First-principles data

orthorhombic Sr₄GaSi₃ (space group Pmm2) | MACE-MPA-0 (machine-learned potential) | atomic volume: 28 Å^3/atom
In6TeSe2S3 (space group P3m1), -1% uniaxial strain along [11-20] | optPBE-vdW | atomic volume: 31 Å^3/atom
D022 NbPd₃ (space group I4/mmm), (001) plane strained biaxially by +2.4% | PBEsol | atomic volume: 15 Å^3/atom; vs expt.: unstrained NbPd3 (I4/mmm): volume 14.90 Å³/atom (diffraction)
SnGeSeTe (space group Pm), +1.5% biaxial strain in the (001) plane | LDA | atomic volume: 27 Å^3/atom
B2 indium monotelluride | PBEsol | atomic volume: 27 Å^3/atom; vs expt.: InTe (Fm-3m): volume 29.22 Å³/atom (diffraction)
orthorhombic ZrNiRh₂ (space group Pmmm) | PET-OMat-S (machine-learned potential) | atomic volume: 15 Å^3/atom
orthorhombic Pb₂Sn₂STe₃ (space group Pmmm) | PET-OMAD-S (machine-learned potential) | atomic volume: 31 Å^3/atom
monoclinic In₅GaP₃As₃ (space group Cm) | LDA | atomic volume: 25 Å^3/atom
orthorhombic In₅AlN₄Sb₂ (space group Pmm2) | PBEsol | atomic volume: 19 Å^3/atom
rhombohedral TiZr₃S₆Se₂ (space group R3̄m) | PBEsol | atomic volume: 22 Å^3/atom
rhombohedral InAl₃NSb₃ (space group R3m) | SevenNet-l3i5 (machine-learned potential) | atomic volume: 26 Å^3/atom
TiNi5 (space group P63/mmc) | MEAM (force field) | atomic volume: 12 Å^3/atom
rhombohedral graphite (carbon) (space group R3̄m), [112̄0] axis strained uniaxially by +0.5% | rev-vdW-DF2 | atomic volume: 9 Å^3/atom; vs expt.: unstrained C (R-3m): volume 8.74 Å³/atom (diffraction)
triclinic C₁₆H₂₀S₂ (space group P1̄), under 4 GPa pressure | r2SCAN+D3(BJ) | atomic volume: 8 Å^3/atom
Th4N2Sb2SO (space group C222) | LAK | atomic volume: 24 Å^3/atom
tetragonal FePd₃Ni₁₂ (space group P4/mmm) | PBEsol | atomic volume: 11 Å^3/atom
tetragonal VRh₂Ga (space group I4/mmm) | r2SCAN | atomic volume: 14 Å^3/atom
orthorhombic Sc₄N₂Te₃ (space group Pnma), [100] axis strained uniaxially by -1.5% | HSE06 | atomic volume: 22 Å^3/atom
cubic MgZrIrIn (space group F4̄3m) | r2SCAN | atomic volume: 18 Å^3/atom
Mg2AgCl5 (space group Cmcm) | PBE0-1/3 | atomic volume: 23 Å^3/atom
orthorhombic ordered Na₀.₇₅Li₀.₂₅S (space group Amm2) | vdW-DF3-opt2 | atomic volume: 24 Å^3/atom
tetragonal VNi₇ (space group I4/mmm) | SevenNet-l3i5 (machine-learned potential) | atomic volume: 11 Å^3/atom
orthorhombic TaWIrCo₅ (space group Amm2) | r2SCAN | atomic volume: 12 Å^3/atom
bridgmanite (magnesium metasilicate) | r2SCAN | atomic volume: 8 Å^3/atom; vs expt.: volume 8.12 Å³/atom (diffraction)
Cs3KAg2Sb2 (space group Pm) | PET-MAD-S 1.6+D3(BJ) (machine-learned potential) | atomic volume: 39 Å^3/atom
trigonal In₅Ga₃Te₄Se₄ (space group P3m1), under 2 GPa pressure | HSE06+D3 | atomic volume: 29 Å^3/atom
ZrTeFI (space group R3m), R3m order with 40% unlike pairs | PET-MAD-S 1.6+D3(BJ) (machine-learned potential) | atomic volume: 25 Å^3/atom
rhombohedral Mo₂V₂C₃ (space group R3m), under 12 GPa pressure | r2SCAN | atomic volume: 10 Å^3/atom
PbS (space group P63mc) | r2SCAN+rVV10 | atomic volume: 29 Å^3/atom; vs expt.: PbS (Fm-3m): volume 25.98 Å³/atom (200 K, diffraction)
monoclinic Ir₂Ga₅ (space group C2/c), [010] axis strained uniaxially by -2% | PET-MAD-S 1.6 (machine-learned potential) | atomic volume: 16 Å^3/atom
trigonal Ni₄In₃Sn₂Sb (space group P3m1) | CHGNet 0.3.0 (machine-learned potential) | atomic volume: 19 Å^3/atom
monoclinic C₁₄H₁₈Ag₂Cl₄N₂ (space group C2/m), (001) plane strained biaxially by +3% | r2SCAN+D3(BJ) | atomic volume: 12 Å^3/atom